Within HSE, LiCuF2 (R-3m) is found to have a computed bandgap of 3.61 eV. Within HSE, Pb₂SSe (I4₁/amd, No. 141) is found to have a computed lowest direct bandgap of 0.798 eV. When PbS0.5Se0.5 (alloy, Fm-3m) is measured, the band gap is 0.33 eV (300 K).